DFT results

Formula	Space group	System	experiment	Theory	Remark	Result
TiMoN₂	P-3m1	O_N defect, substitution level 1/18	-	PBEsol	-	substitution energy -1.6 eV
Cu₃AgSO	R3m	-	-	r²SCAN	doubtful: the cell and its end members may not have kept one structure	energy of mixing from Ag4SO and Cu4SO in the P-43m structure -36.99 meV/atom
NbWAlC	P6₃mc	V_W⁰ defect, calculated in a cell of 32 atoms	-	r²SCAN	-	density of states within about 0.4 eV of the Fermi level 0.348 states/eV per atom
LaPt₅	P6/mmm	-	-	PBE	doubtful: it includes the strain energy of another functional's geometry	formation energy -0.7 eV per atom
BiSb₃Se₂Te₄	Pm	two-dimensional crystal, 1-layer-thick film	-	PBEsol+D3	doubtful: it includes the strain energy of another functional's geometry	formation energy -0.1 eV per atom
tetragonal PtS	-	-	volume 18.36 Å³/atom (diffraction)	MACE-MPA-0 (machine-learned potential)	-	volume 19 Å³ per atom
LiBC₅	Amm2	(010) slab, film 11.5 angstroms in thickness	-	PBE	-	ionization potential 5.2 eV
In₂CS	R3m	(11-20) slab, film 5.7 angstroms in thickness	-	PBE	doubtful: it includes the strain energy of another functional's geometry	surface energy 0.8 J/m²
ordered Ta₀.₂₅Nb₀.₇₅N	Imm2	(100) slab, film 7.3 angstroms in thickness	-	PBEsol	-	surface energy 3.3 J/m²
VO₂	-	thin (100)-oriented layer, thickness: approx. 9 Å	-	PBE	-	density of states within about 0.2 eV of the Fermi level 0.406 states/eV per atom; spin polarisation near the Fermi level 97.94 %; largest spin moment on one atom 1.001 μB
ordered Ge₀.₅Si₀.₅O₂	Pmn2₁	(100) slab, film 4.2 angstroms in thickness	-	PBEsol	-	calculated smallest direct gap 0.361 eV
Ga₅AlN₆	Cm	Cuᵢ⁰ defect, 36-atom supercell, elemental reference states	-	PBE	-	formation energy 5.7 eV
ordered Sn₀.₁Si₀.₉	Cm	V_Si⁰ defect (site 7 of 9), 30-site supercell, μ_Si at the Si-rich limit	-	LDA	doubtful: it includes the strain energy of another functional's geometry	formation energy 3.6 eV
WMoS₂Se₂	P-3m1	-	WMoS2Se2 (alloy, P63/mmc): optical gap 1.74 eV (nanostructure, UV-Vis absorbance)	LDA	-	calculated widest gap near the Fermi level 0.349 eV; calculated gap between filled and empty levels 0.349 eV
NaTl-type LiZn	Fd-3m	(111) surface, 14.2 Å film	-	LDA	doubtful: it includes the strain energy of another functional's geometry	surface energy 0.8 J/m²
NaSbTe₂	P3m1	(11-20) slab, film 13.0 angstroms in thickness	-	PBEsol	doubtful: the cells may differ in a second way, such as a distortion that only some of them made, so their differences needn't come from the stated change	electron affinity 4.4 eV
cubic K₂PtBr₆	-	(111) slab, film 11.5 angstroms in thickness	-	SCAN	doubtful: it includes the strain energy of another functional's geometry	surface energy 0.1 J/m²
PbF₂	P4₁2₁2	-	PbF2 (phase not stated): band gap 5.8 eV (300 K)	PBEsol	-	calculated band gap 4.1 eV
CoNiAl₂	P4/mmm	(110) slab, film 8.2 angstroms in thickness	-	PBE	-	net magnetic moment 0.1 μB per atom
GaAl₂AsSb₂	P3m1	Te_Sb defect (next to 1 Al and 3 Ga), substitution level 1/8	-	LDA	-	calculated gap between filled and empty levels 0.000 eV
zinc-blende GdO	-	(110) slab, film 7.6 angstroms in thickness	-	PBE	not the ground state	electron affinity 2.6 eV
delafossite CuInO2	R-3m	neutral O vacancy, 28-atom cell	-	revPBE+D3(BJ)	-	calculated widest gap near the Fermi level 1.113 eV; calculated gap between filled and empty levels 1.113 eV
TaWS₄	-	Cl_S defect (next to 1 Ta and 2 W) in a sheet, 4.17% Cl doping	-	revPBE	-	density of states within about 0.4 eV of the Fermi level 0.358 states/eV per atom
InZrCN	-	thin (110)-oriented layer, approximately 9 Å thick, indexed in the unit cell of the ordered structure	-	PBEsol	-	density of states within about 0.2 eV of the Fermi level 0.210 states/eV per atom
ordered InSe₀.₅S₀.₅	P-3m1	two-dimensional crystal, 3 ML	-	HSE06	doubtful	ionization potential 6.3 eV
ScBiO3	R3c	Fe substituting for Sc, 1 in 6	-	PBEsol	-	calculated widest gap near the Fermi level 1.381 eV; calculated gap between filled and empty levels 1.381 eV
Rb₂CaSnCl₆	R3	-	-	B3LYP	-	calculated widest gap near the Fermi level 5.032 eV; calculated gap between filled and empty levels 5.032 eV
TiIrSi₂	Pmn2₁	(100) slab, film 3.9 angstroms in thickness	-	r²SCAN	-	work function 4.8 eV
Ba2YNbO6	Fm-3m	(110) surface, 12.0 Å film	-	PBEsol	doubtful: it includes the strain energy of another functional's geometry	surface energy 1.3 J/m²
Ba₂Sr₂HfZr₃O₁₂	P4mm	-	-	optB86b-vdW	doubtful: it includes the strain energy of another functional's geometry	formation energy -3.6 eV per atom
KCoO₂	Cmme	-	-	PBEsol	-	largest spin moment on one atom 2.526 μB
NbWSn₂S₈	Cm	-	-	PBE+D3(BJ)	-	formation energy -0.5 eV per atom